DFT results

With PET-MAD-S 1.6 (machine-learned potential), we obtain for RhCu$_{5}$ intermetallic (space group Cmmm) a volume per atom of 11.9 Å³/atom.
Calculations on NbAuAl intermetallic (space group I4mm) with r²SCAN+SOC yield a volume per atom of 16.5 Å³/atom.
Calculations on KRb4AuO2Te (space group P4/mmm) with PBEsol yield a volume per atom of 32.3 Å³/atom.
Calculations on Ir$_{3}$Co$_{4}$ intermetallic (space group R$\bar{3}$m) with SevenNet-l3i5 (machine-learned potential) yield a volume per atom of 12.7 Å³/atom.
Calculations on SnPbSi$_{6}$C$_{4}$Ge$_{4}$ (space group Amm2) with PBEsol yield a volume per atom of 16.6 Å³/atom.
Calculations on InGa$_{2}$BAs$_{4}$ (space group Cm) with HSE06 yield a volume per atom of 21.6 Å³/atom.
Calculations on Ti$_{4}$Rh$_{2}$Pt$_{2}$CuAg$_{3}$Al$_{4}$ (space group I$\bar{4}$2m) with r²SCAN+SOC yield a volume per atom of 15.1 Å³/atom.
With r²SCAN, we obtain for CsHg$_{2}$GaTe$_{4}$ (cesium mercury gallium telluride) (space group I222) a volume per atom of 40.1 Å³/atom.
Calculations on MgLiCuSiSTe3 (space group P1) with LDA yield a volume per atom of 25.0 Å³/atom.
Calculations on Ba$_{2}$Ga$_{3}$Si (barium gallium silicide) (space group P$\bar{6}$m2) with SevenNet-l3i5 (machine-learned potential) yield a volume per atom of 28.3 Å³/atom.
Calculations on rocksalt hafnium(III) nitride (space group Fm$\bar{3}$m) with MS-B86bl yield a volume per atom of 11.5 Å³/atom. Experiment gives HfN (Fm-3m) a volume of 11.53 Å³/atom (diffraction).
Calculations on Pd$_{4}$Ag$_{3}$ intermetallic (space group I4/mmm) with PET-OMat-S (machine-learned potential) yield a volume per atom of 16.3 Å³/atom.
Calculations on Cu2ZnSnSeSTe2 (space group Cm) with r²SCAN yield a volume per atom of 24.9 Å³/atom.
Calculations on Ti$_{2}$MnRh$_{2}$AuGa$_{2}$ (space group P$\bar{4}$m2) with HSE06 yield a volume per atom of 14.1 Å³/atom.
With r²SCAN+SOC, we obtain for Au$_{3}$Al$_{3}$SeS$_{5}$ (space group Cm) a volume per atom of 19.9 Å³/atom.
Calculations on FeCo$_{2}$Al$_{3}$ intermetallic (space group P4/mmm) with PET-OMat-S (machine-learned potential) yield a volume per atom of 11.7 Å³/atom.
Calculations on CdBiS$_{2}$Cl (space group C2/m) with PBEsol yield a volume per atom of 23.3 Å³/atom. In experiments on CdBiS2Cl (Pnma), the volume is 23.76 Å³/atom (293 K, diffraction).
With r²SCAN, we obtain for V$_{2}$Al$_{3}$ intermetallic (space group P4/m) a volume per atom of 14.3 Å³/atom.
With SevenNet-0 (machine-learned potential), we obtain for YRh$_{2}$B$_{2}$C (space group Fmmm) a volume per atom of 12.5 Å³/atom.
With MACE-MPA-0 (machine-learned potential), we obtain for In$_{4}$ZrTe$_{4}$ (indium zirconium telluride) (space group P$\bar{1}$) a volume per atom of 32.1 Å³/atom.
With r²SCAN, we obtain for Hf$_{4}$Ni$_{4}$Al$_{2}$SbAs (space group I$\bar{4}$) a volume per atom of 17.3 Å³/atom.
With HSE06+D3, we obtain for Sn$_{3}$SiAs$_{4}$S$_{4}$ (space group P1) a volume per atom of 27.2 Å³/atom.
Calculations on In$_{3}$Au$_{2}$SbP$_{4}$ (space group Cm) with r²SCAN yield a volume per atom of 20.9 Å³/atom.
Calculations on MgGaAlSe$_{2}$STe (space group P1) with PET-OMat-S (machine-learned potential) yield a volume per atom of 27.1 Å³/atom.
Calculations on ZrICl (space group C2/m) with PET-OMAD-S+D3(BJ) (machine-learned potential) yield a volume per atom of 24.3 Å³/atom.
Calculations on SnZnSe$_{2}$ (tin zinc selenide) (space group P6$_{3}$mc) with r²SCAN+D3(BJ) yield a volume per atom of 27.4 Å³/atom.
With SevenNet-l3i5 (machine-learned potential), we obtain for AlIn$_{2}$Ga$_{3}$As$_{2}$Sb$_{4}$ (space group C222) a volume per atom of 24.2 Å³/atom.
Calculations on TiNiSi (titanium nickel silicide) (space group F$\bar{4}$3m) with PBEsol yield a volume per atom of 14.0 Å³/atom. When TiNiSi (Pnma) is measured, the volume is 13.19 Å³/atom (diffraction).
Calculations on Mg$_{2}$Hg$_{2}$TeSe$_{3}$ (space group Pm) with PBEsol yield a volume per atom of 29.1 Å³/atom.
With r²SCAN+D3(BJ)-ATM, we obtain for RuGa$_{2}$ intermetallic (space group Fddd) a volume per atom of 13.9 Å³/atom.
Calculations on Li$_{14}$MnCuO$_{9}$ (lithium manganese copper oxide) (space group P3) with PBEsol yield a volume per atom of 9.1 Å³/atom.
With PBEsol, we obtain for SrAuCuSi2 (space group I-4m2) a volume per atom of 18.1 Å³/atom.